| compound | symmetry | system | functional | remark | result | lab value |
|---|---|---|---|---|---|---|
| H2FeSeO5 | C2/c | - | MACE-MPA-0 (machine-learned potential) | without LO-TO splitting | highest Γ-point phonon frequency 3163 cm^-1 | - |
| InScNP | P3m1 | - | PET-OMat-S (machine-learned potential) | - | B_0 88 GPa | - |
| ScIn2GaO6 | R3 | - | GGA-PBEsol | - | B_0 185 GPa | - |
| Ca3GeO | Pm-3m | on the lattice of Ca3PbO | GGA-PBEsol | - | VRH shear modulus G 43.25 GPa; E_Hill 97.86 GPa; elastic tensor component C11 97.36 GPa; elastic tensor component C12 17.69 GPa; elastic tensor component C44 45.69 GPa | - |
| ordered Sn0.5Ge0.5S | Pmn2_1 | at 8 GPa | DFT-LDA | - | wavenumber of the lowest-lying optical phonon at the Brillouin zone centre (negative if imaginary) 46.97 cm^-1 | - |
| paraelectric LiNbO3 | R-3c | +1% biaxial strain in the (0001) plane | DFT-LDA | - | calculated minimum direct band gap 2.531 eV | unstrained LiNbO3 (R3c): smallest direct gap 4.3 eV (single crystal, 298 K, direct transition) |
| barium zirconate | I4/mcm | - | rigid-ion Morse (force field) | doubtful | V/N 14.8 Å³ per atom | BaZrO3 (Pm-3m): volume 14.73 Å³/atom (diffraction) |
| aluminum arsenate | I-4 | - | GGA-PBE | without LO-TO splitting | highest Γ-point phonon frequency 929 cm^-1 | - |
| Sr2IrNiO6 | I4/m | at 8 GPa | GGA-PBE | - | a-axis lattice constant 5.451 Å; lattice parameter c 7.925 Å; density 7.364 g/cm³; mean nearest-neighbor separation 2.064 Å; smallest first-neighbour distance of nickel 1.979 Å; distance from nickel to the furthest atom in its first coordination sphere 2.011 Å | - |
| HgCoO2 | R3m | - | DFT-LDA | not the ground state | magnetic moment per atom 0.11 μB/atom | - |
| ordered Ga0.8In0.2N | R-3m | - | GGA-PBEsol | - | VRH shear modulus G 133.8 GPa; E_Hill 333.2 GPa; elastic tensor component C11 422.5 GPa; elastic tensor component C12 134.9 GPa; elastic tensor component C13 92.11 GPa | - |
| Ga3AlO6 | Cm | +1% uniaxial strain along [001] | HSE06@PBE | - | calculated electronic band gap 4.44 eV | Al0.5Ga1.5O3 (alloy, monoclinic beta, C2/m): band gap 5.15 eV (film, XPS energy loss onset) |
| rock-salt TiN | Fm-3m | - | revPBE | - | average DOS within approximately ±0.2 eV of the Fermi level 0.435 states/eV per atom; average Fermi velocity 6.909 10⁵ m/s | - |
| WReO6 | Pmma | +3% uniaxial strain along [100], other dimensions held | GGA-PBEsol | doubtful | E(ε) − E(0) 15.26 meV/atom | - |
| In4Te2SeS | P3m1 | -0.75% biaxial strain in the (0001) plane | vdW-DF-C09 | doubtful: the gap is so narrow that the bands may be inverted | directional harmonic mean hole mass ⟨1/m_h*⟩⁻¹ 0.081 mₑ | - |
| TaN | P-62m | - | PET-MAD-S 1.6 (machine-learned potential) | - | VRH shear modulus G 175.2 GPa; E_Hill 434.1 GPa; elastic tensor component C11 492.6 GPa; elastic tensor component C12 211.0 GPa; elastic tensor component C13 116.0 GPa; elastic tensor component C33 623.6 GPa | Young's modulus 575.65 GPa (ε, 293 K) |
| SbVS4 | P3m1 | -3% biaxial strain in the (0001) plane, other dimensions held | PBE+D3(BJ) | - | calculated electronic band gap 0.00 eV | - |
| Sr2HfSnO6 | P4/mmm | - | revPBE | - | calculated electronic band gap 2.49 eV | - |
| spinel cadmium indium selenide | Fd-3m | - | GGA-PBE | - | density 5.631 g/cm³; mean nearest-neighbor separation 2.724 Å; a-axis lattice constant 11.58 Å; mean Se-site bond distance (CN = 4) 2.766 Å | CdIn2Se4 (P-42m): density 5.54 g/cm³ (direct experimental density, not x-ray) |
| strontium titanate | Amm2 | +1.6% uniaxial strain along [100], other dimensions held | DFT-LDA | - | mean electronic dielectric constant ε_∞ 6.250; zero-frequency electronic refractive index (directional average) 2.500 | unstrained SrTiO3 (Pm-3m): electronic permittivity 6.1 (from refractive index squared), refractive index 2.49 (average index, visible) |
| RuCo2PdSi8 | P4/mmm | at 8 GPa | PET-OMAD-S (machine-learned potential) | - | V/N 13.2 Å³ per atom | - |
| La2LuScO6 | Pm | - | GGA-PBEsol | - | V/N 16.0 Å³ per atom | - |
| Bi2RuVO6 | P4/mmm | at 12 GPa | vdW-DF-C09 | - | magnetic moment per atom 0.06 μB/atom | - |
| MgCd2SnO4 | Amm2 | -2% uniaxial strain along [010] | MACE-MPA-0+D3(BJ) (machine-learned potential) | doubtful: it relaxed to a cell whose proportions differ from the given one's by over 8% | E(ε) − E(0) 1.036 meV/atom; tension-positive uniaxial stress -1.168 GPa | - |
| TaMo7N8 | P3m1 | - | WC | doubtful: it includes the strain energy of another functional's geometry | enthalpy of formation -0.68 eV atom⁻¹ | - |
| MgZnSn2O6 | R3 | at 6 GPa | GGA-PBE | - | calculated minimum direct band gap 2.376 eV | - |
| In2NP | P-4m2 | - | GGA-PBEsol | - | a-axis lattice constant 3.846 Å; lattice parameter c 5.414 Å; density 5.695 g/cm³; mean nearest-neighbor separation 2.294 Å | - |
| cubic indium phosphide | F-43m | +2% uniaxial strain along [111], other dimensions held | r2SCAN+rVV10 | - | directional harmonic mean hole mass ⟨1/m_h*⟩⁻¹ 0.161 mₑ | unstrained InP (F-43m): hole mass 0.6 m_e (298 K, density-of-states) |
| Ni3Cu3Sn2 | R-3m | at 10 GPa | GGA-PBEsol | - | V/N 12.4 Å³ per atom | - |
| TiWC | P3m1 | -1% biaxial strain in the (10-10) plane | GGA-PBEsol | - | average DOS within approximately ±0.2 eV of the Fermi level 0.363 states/eV per atom; average Fermi velocity 2.253 10⁵ m/s; E(ε) − E(0) 3.945 meV/atom; direction-averaged in-plane stress σ_ip (positive for tension) -4.913 GPa | - |
| AuCu3O2 | R-3m | at 2.5 GPa | GGA-PBEsol | - | CBM effective mass 0.70 mₑ | - |
| Ti5CN4 | R-3m | -1% biaxial strain in the (0001) plane | GFN1-xTB (tight binding) | - | E(ε) − E(0) 1.940 meV/atom; direction-averaged in-plane stress σ_ip (positive for tension) -4.270 GPa | - |